RbBS3 (P21/c): calculated and measured properties

Volume
- calculated, DFT-HSE06: 24.54 Å³/atom
- calculated, r2SCAN+rVV10: 22.91 Å³/atom
- calculated, DFT (LDA): 21.64 Å³/atom
- calculated, MACE-MPA-0+D3(BJ) (machine-learned potential): 22.69 Å³/atom
- calculated, DFT-PBEsol: 22.96 Å³/atom
- calculated, PET-MAD-S 1.6+D3(BJ) (machine-learned potential): 22.67 Å³/atom
- calculated, DFT-PBE: 25.08 Å³/atom
- calculated, DFT-r2SCAN: 23.93 Å³/atom
- calculated, r2SCAN+D3(BJ): 22.96 Å³/atom
- experiment: 23.33 Å³/atom (diffraction)